First-principles data

PET-OMAD-S (machine-learned potential) gives Na2Se (P63/mmc) (at 0.5 GPa) a V/N of 22.1 Å³ per atom. Experimentally, Na2Se (Fm-3m) at ambient pressure has a volume of 26.31 Å³/atom (diffraction).
HSE06@PBE gives monoclinic AgH$_4$GaO$_4$ (P2/m) a calculated minimum vertical band gap of 2.778 eV.
PET-MAD-S 1.6+D3(BJ) (machine-learned potential) predicts that a 2D sheet of Mo$_2$W$_2$S$_5$Se$_3$ (uniaxial strain ε$_{yy}$ = +3.6%, y in-plane and ⊥ shortest lattice vector) has a strain energy of 14.70 meV atom⁻¹ and a σ$_{2D}$ (uniaxial, tensile positive) of 4.293 N/m.
DFT (PBEsol) predicts that Ge3Si3N8 (C2) (+3% biaxial strain in the (001) plane) has a distance from silicon to the furthest atom in its first coordination sphere of 1.800 angstrom and a lattice strain Δd/d$_0$ of the (001) planes of -1.755 %.
MACE-MPA-0 (machine-learned potential) gives Hg2GaAlS4 (I-4) (remark: doubtful: it relaxed to a cell whose proportions differ from the given one's by over 8%; without LO-TO splitting) a highest Γ-point phonon frequency of 402 cm⁻¹.
DFT (PBEsol) gives Cu2ZnO4 (I41/amd) (-0.5% biaxial strain in the (100) plane) a V/N of 10.8 Å³ per atom.
AM05 gives tetragonal V$_3$HfO$_8$ (P-4m2) a maximum local spin moment of 1.065 Bohr magnetons.
HSE06 hybrid DFT predicts that wurtzite BP (P6$_3$mc) has a calculated minimum vertical band gap of 3.643 eV. When BP (F-43m) is measured, the smallest direct gap is 4.25 eV (film, photo- and electroreflectance).
vdW-DF-C09 gives a 2D sheet of ordered W$_{0.5}$Mo$_{0.5}$Se$_2$ a calculated minimum vertical band gap of 1.575 eV.
DFT (PBE) gives Al2TaNbO8 (C2/m) (on the lattice of V2TaNbO8) an avg. NN distance r$_{NN}$ of 1.992 angstrom and an average Al-site bond length (6 nearest neighbors) of 1.999 angstrom.
DFT (PBEsol) gives Li2PtPdZn4 (R-3m) (-1% uniaxial strain along [11-20]) a density of electronic states g(E) within roughly 0.2 eV on either side of the Fermi level of 0.294 states/eV per atom, a strain energy of 0.350 meV atom⁻¹ and a uniaxial normal stress (compression negative) of -0.390 GPa.
SevenNet-0 (machine-learned potential) gives Pb4SSeTe2 (R3m) (+3% biaxial strain in the (0001) plane) a V/N of 32.7 Å³ per atom.
GFN1-xTB (tight binding) predicts that monoclinic GeSi$_2$ (C2/m) ([100] axis strained uniaxially by +1.2%) (remark: without LO-TO splitting) has a highest Γ-point phonon frequency of 429 cm⁻¹.
PET-MAD-S 1.6+D3(BJ) (machine-learned potential) predicts that a 2D sheet of In$_3$SbTe$_6$ has a formation enthalpy of -0.28 eV atom⁻¹.
DFT-LDA gives Sc2InAlN4 (P2/m) (-1.5% biaxial strain in the (001) plane) a min. optical phonon freq. at Γ (imag. as negative) of 159.6 cm⁻¹.
DFT (PBE) predicts that rhombohedral GaAlSc$_2$O$_6$ (R3) (+2.4% biaxial strain parallel to (0001)) has a lattice parameter a of 5.289 angstrom, a c-axis lattice parameter of 13.43 angstrom, a ρ$_{calc}$ of 4.327 g/cc, an avg. NN distance r$_{NN}$ of 1.979 angstrom, a d$_{min}$(O–first shell) of 1.919 angstrom and a distance from oxygen to the furthest atom in its first coordination sphere of 2.212 angstrom.
DFT (PBE) predicts that rhombohedral ZnCuMg$_2$O$_4$ (R3m) has a calculated band gap of 0.00 eV.
DFT (PBEsol) gives InSc3O6 (Cm) a ρ$_{calc}$ of 4.711 g/cc, an avg. NN distance r$_{NN}$ of 2.037 angstrom, a lattice parameter a of 11.88 angstrom, a lattice constant b of 3.170 angstrom and a mean distance between the Sc site and its first-shell neighbors of 2.091 angstrom.
rVV10 gives orthorhombic ordered W$_{0.5}$Mo$_{0.5}$ (Cmmm) (in the TaMo lattice) a calculated band gap of 0.00 eV.
MACE-MPA-0 (machine-learned potential) predicts that GeBiInS4 (R3m) (remark: doubtful: it includes the strain energy of another functional's geometry) has a formation enthalpy of -0.34 eV atom⁻¹.
optB88-vdW gives tetragonal Ta$_2$AgLaO$_7$ (I-4m2) (-3% uniaxial deformation along [110], cell otherwise fixed) a hole effective mass (harmonic mean over directions) of 2.812 m₀.
DFT (PBEsol) gives orthorhombic ordered PtGe$_{0.25}$Si$_{0.75}$ (Pmn2$_1$) (+2.4% biaxial strain parallel to (010)) a lattice parameter a of 7.439 angstrom, a lattice constant b of 5.816 angstrom, a c-axis lattice parameter of 5.765 angstrom, a ρ$_{calc}$ of 12.48 g/cc, an avg. NN distance r$_{NN}$ of 2.430 angstrom and a d$_{min}$(Ge–first shell) of 2.502 angstrom.
HSE06 hybrid DFT predicts that tetragonal TeBr$_2$ (P4$_2$/mnm) (in the TeI$_2$ lattice) has a calculated band gap of 1.14 eV.
rev-vdW-DF2 gives monoclinic ScGaO$_3$ (Cm) (+3.6% shear, axes [001] and [010]) (remark: doubtful) a hole effective mass (harmonic mean over directions) of 2.119 m₀.
DFT-LDA gives trigonal Si$_3$Ge$_2$Sn (P3m1) (+1.2% biaxial strain parallel to (0001)) a strain energy of 3.511 meV atom⁻¹ and a direction-averaged in-plane stress σ$_{ip}$ (positive for tension) of 2.057 GPa.
DFT (PBE) predicts that tetragonal Ti$_2$ZrHfO$_8$ (I-4) has a lattice parameter a of 4.987 angstrom, a c-axis lattice parameter of 10.53 angstrom, a ρ$_{calc}$ of 6.258 g/cc, an avg. NN distance r$_{NN}$ of 1.908 angstrom, a d$_{min}$(O–first shell) of 1.858 angstrom and a distance from oxygen to the furthest atom in its first coordination sphere of 1.860 angstrom.
vdW-DF2 predicts that 3R-MoSSe (R3m) has a V/N of 21.9 Å³ per atom.
DFT-LDA gives SnGe3Se4 (Pm) (+1.12% shear strain between [010] and [001]) a calculated minimum vertical band gap of 0.733 eV.
DFT (PBE) predicts that orthorhombic PdTi martensite ([010] axis strained uniaxially by +1.5%) has a density of electronic states g(E) within roughly 0.2 eV on either side of the Fermi level of 1.294 states/eV per atom, an average Fermi velocity of 2.698 10⁵ m/s, a strain energy of 2.245 meV atom⁻¹ and a uniaxial normal stress (compression negative) of 2.868 GPa.
DFT (PBEsol) gives monoclinic ordered Hf$_{0.25}$Ti$_{0.75}$O$_2$ (Cm) (+2.4% biaxial strain parallel to (001)) a lattice parameter a of 12.79 angstrom, a lattice constant b of 3.927 angstrom, a c-axis lattice parameter of 8.762 angstrom, a ρ$_{calc}$ of 4.869 g/cc, an avg. NN distance r$_{NN}$ of 1.870 angstrom and a d$_{min}$(O–first shell) of 1.744 angstrom.
GW (G₀W₀@PBE) gives tetragonal NbTaLi$_2$O$_6$ (P4/m) a calculated minimum vertical band gap of 3.498 eV.
DFT-LDA gives trigonal CuGe$_2$TiO$_5$ (P3m1) (in the CuGe$_2$SnO$_5$ lattice) a calculated band gap of 0.00 eV.